PET-OMAD-S (machine-learned potential) predicts that trigonal HfTa$_2$CN$_2$ in P3m1, No. 156 has a heat of formation of -1.20 eV per atom.

GW (G₀W₀@PBE) predicts that half-Heusler HfPtGe in F$\bar{4}$3m, No. 216 has a calculated minimum direct energy gap of 1.924 eV.

r²SCAN gives monoclinic lanthanum aluminum lutetium oxide La$_2$AlLuO$_6$ in Pm, No. 6 (remark: doubtful: it includes the strain energy of another functional's geometry) a heat of formation of -3.64 eV per atom.

GGA-PBE gives 4H-zinc monosulfide in P6$_3$mc, No. 186 (started as P63mc (form 2)) (remark: doubtful: it includes the strain energy of another functional's geometry) an E − E(P63mc, form 1) of 0.89 meV atom⁻¹.

r²SCAN gives trigonal InBPAs in P3m1, No. 156 (remark: doubtful: the gap is so narrow that the bands may be crossed or inverted) a calculated minimum direct energy gap of 0.280 eV.

r²SCAN gives orthorhombic AuITe2 in No. 51 (biaxially strained by +1.2% in the (001) plane) a unit cell dimension a of 13.14 Å, a cell length b of 4.143 Å, a unit-cell parameter c of 4.755 Å, a density of 7.427 g/cc, an average nearest-neighbour interatomic distance of 2.908 Å and a shortest bond length from I to its first coordination sphere of 3.463 Å. Experimentally, AuITe2 (Pmma) has a = 12.579, b = 4.056, c = 4.741 Å (diffraction, on the paper's own axes).

PET-OMat-S (machine-learned potential) predicts that In4GaSb2As3 in R3m has a min. optical phonon freq. at Γ (imag. as negative) of 27.28 cm^-1.

PBE+D3 gives hexagonal barium dihydride in P6$_3$/mmc, No. 194 a calculated band gap E$_g$ of 1.72 eV.

GGA-PBEsol predicts that rhombohedral sodium lithium tantalum oxide NaLiTa$_2$O$_6$ in R3, No. 146 has a density of 7.149 g/cc, an average nearest-neighbour interatomic distance of 1.992 Å, a unit cell dimension a of 5.345 Å, a unit-cell parameter c of 13.74 Å and a ⟨d⟩ from the Ta site to its 6 NNs of 1.988 Å.

GGA-PBE gives Ti3PtSi4 in Pm (remark: doubtful: it includes the strain energy of another functional's geometry) a heat of formation of -0.57 eV per atom.

PET-OMAD-S (machine-learned potential) gives rhombohedral WNb$_3$ intermetallic in R$\bar{3}$m, No. 166 a bulk modulus B of 178 GPa.

PBE+D3(BJ) gives WPBr in P-6m2 a heat of formation of 0.12 eV per atom.

GGA-PBE predicts that a sheet of GeSb2Te4 (on the lattice of SnSb2Te4) has an average nearest-neighbour interatomic distance of 3.028 Å, a thickness between the outermost atoms of 10.71 Å and a ⟨d⟩ from the Ge site to its 6 NNs of 3.031 Å.

DFT-LDA predicts that Sc2YAlO6 in P-6m2 (remark: doubtful: it includes the strain energy of another functional's geometry) has a heat of formation of -3.56 eV per atom.

PET-OMAD-S (machine-learned potential) gives HfZrNbN3 in Imm2 (+0.8% biaxial strain in the (001) plane) an energy relative to the unstrained structure of 2.227 meV atom⁻¹ and an average in-plane normal stress (+ tensile, − compressive) of 3.869 GPa.

GGA-PBE gives monoclinic LuTiO$_3$Cl in C2/m, No. 12 (+1.6% biaxial strain in the (010) plane) a cell volume per atom of 15.0 Å³/atom.